DFT results

- ScAlO3, sheet: PBE (remark: without LO-TO splitting) highest Γ-point phonon frequency 791 cm^-1
- hexagonal BN (boron nitride) [#194], (0001) plane strained biaxially by +2%, remaining dimensions unchanged: GFN1-xTB (tight binding) (remark: without LO-TO splitting) highest Γ-point phonon frequency 1140 cm^-1; vs experimental value: unstrained BN (hexagonal layered (h-BN), P63/mmc): highest zone-centre phonon = 1365 cm⁻¹ (powder, Raman spectroscopy)